Computed values

* Co2NCl (P3m1, trigonal): PET-OMat-S (machine-learned potential) cell volume per atom 13 Å3/atom
* SiGe (I-4m2, tetragonal): r2SCAN meta-GGA calculated direct band gap 0.762 eV
* B3NP2 (P3m1, trigonal): DFT (PBEsol) bulk modulus 198 GPa
* TiSiC2 (R3m, rhombohedral): r2SCAN meta-GGA electron effective mass 0.83 m₀
* TiMoIr3Co3 intermetallic (P-4m2, tetragonal), biaxially strained by +2% in the (001) plane: DFT (PBEsol) unit-cell parameter a 3.787 Å, c 7.269 Å, mass density 14.29 g/cm^3, mean NN distance 2.599 Å, shortest Ir–neighbor distance in the first coordination shell 2.584 Å, longest Ir bond length in the first coordination shell 2.679 Å
* C11b WSi2: WC cell volume per atom 14 Å3/atom; vs expt.: volume = 13.48 Å³/atom (diffraction)
* CoGaAl intermetallic (F-43m, cubic): r2SCAN meta-GGA N(E) within ~0.2 eV of EF 0.634 states/eV per atom, mean Fermi velocity ⟨vF⟩ 5.755 10⁵ m/s, GH 50.13 GPa, Young's modulus (Voigt–Reuss–Hill average) 133.3 GPa, elastic tensor component C11 195.0 GPa, elastic tensor component C12 98.41 GPa
* Se (P3121, trigonal), P = 4.5 GPa: DFT (PBE) enthalpy relative to the C2/m phase -78.92 meV/atom
* aluminum indium phosphide AlIn5P6 (Cm, monoclinic): SevenNet-l3i5 (machine-learned potential) (remark: without LO-TO splitting) ω_max(Γ) 401 1/cm
* copper gallium bismuth selenide Cu2GaBiSe4 (I-4, tetragonal): PBE+U calculated band gap 0.9 eV
* HP3-SiS2: HSE06 hybrid DFT calculated direct band gap 3.880 eV
* KHF2 (I4/mcm, tetragonal), ε = +1.5% along [100], all other strain components zero: DFT-LDA (remark: without LO-TO splitting) ω_max(Γ) 1742 1/cm; vs expt.: unstrained KHF2 (I4/mcm): highest zone-centre phonon = 1450 cm⁻¹ (infrared absorption between 90 and 293 K)
* hafnium vanadium niobium nitride HfVNb2N4 (P2/m, monoclinic), biaxially strained by +0.8% in the (100) plane: PET-OMAD-S (machine-learned potential) strain energy 1.725 meV/atom, ⟨σ∥⟩ (tension positive) 3.354 GPa
* Fe2CoPd intermetallic (R3m, rhombohedral): DFT (PBE) mass density 8.984 g/cm^3, mean NN distance 2.506 Å, unit-cell parameter a 2.683 Å, c 24.65 Å, average distance from the Pd site to its 12 nearest neighbors 2.677 Å
* Hg2PH (R3m, rhombohedral): DFT (PBEsol) mass density 9.050 g/cm^3, mean NN distance 2.134 Å, unit-cell parameter a 4.162 Å, c 15.89 Å, average distance from the H site to its 4 nearest neighbors 2.269 Å
* LiAlCl4, sheet: HSE06 hybrid DFT ionization potential (IP) 8.6 eV
* Cd2SbCl (R3m): PBE+D3(BJ) mass density 4.839 g/cm^3, mean NN distance 2.764 Å, unit-cell parameter a 4.719 Å, average distance from the Sb site to its 4 nearest neighbors 2.734 Å
* strontium lanthanum tin oxide SrLa2Sn3O9 (P-3m1, trigonal): SevenNet-0 (machine-learned potential) (remark: without LO-TO splitting) ω_max(Γ) 570 1/cm
* Fe3Sb (Pm-3m): SevenNet-l3i5 (machine-learned potential) enthalpy of formation 0.1 eV per atom
* CoNiAl2 intermetallic (Pm, monoclinic): PET-OMat-S (machine-learned potential) transverse acoustic velocity vT in polycrystalline form 3.276 km/s, Debye characteristic temperature from elastic data 479.6 K
* titanium molybdenum nitride TiMoN (I41md, tetragonal), under uniaxial strain of -1.2% in the [100] direction: PET-MAD-S 1.6 (machine-learned potential) strain energy 2.151 meV/atom, applied uniaxial stress (σ > 0 for tension) -4.670 GPa
* bismuth manganese oxide BiMnO3 (P4mm, tetragonal): DFT (PBE) cell volume per atom 13 Å3/atom
* KFeHf2F11 (Cm): r2SCAN meta-GGA net spin moment 0.3 μ_B/atom
* Ni: PW91 cell volume per atom 11 Å3/atom; vs expt.: volume = 10.94 Å³/atom (293 K, diffraction)
* TiMo (Cmmm): DFT (PBEsol) cell volume per atom 15 Å3/atom
* hafnium nitride Hf2N (P42/mnm, tetragonal), biaxially strained by +2.4% in the (001) plane: AM05 calculated band gap 0.0 eV
* 3C-SiC, under uniaxial strain of +1% in the [110] direction: DFT (PBEsol) electron effective mass 0.29 m₀; vs expt.: unstrained SiC (zincblende, F-43m): electron mass = 0.31 m_e
* alpha-W2C (P-3m1, trigonal), biaxially strained by +0.8% in the (0001) plane: DFT (PBEsol) lowest zone-center optical phonon frequency (negative if imaginary) 135.0 1/cm
* TiMoCN (P3m1, trigonal), ε = +1% along [1-100], all other strain components zero: DFT (PBE) mean NN distance 2.164 Å, shortest Ti–neighbor distance in the first coordination shell 2.131 Å, longest Ti bond length in the first coordination shell 2.245 Å
* Nb3CN2 (P-6m2), -4.5% biaxial strain in the (0001) plane, other dimensions held: DFT (PBE) calculated band gap 0.0 eV
* InGaAsSb (Pmm2), on the lattice of InGaPSb: DFT (PBE) (remark: without LO-TO splitting) ω_max(Γ) 245 1/cm
* lithium thallium chloride LiTlCl3 (Fm-3m, cubic): r2SCAN meta-GGA cell volume per atom 34 Å3/atom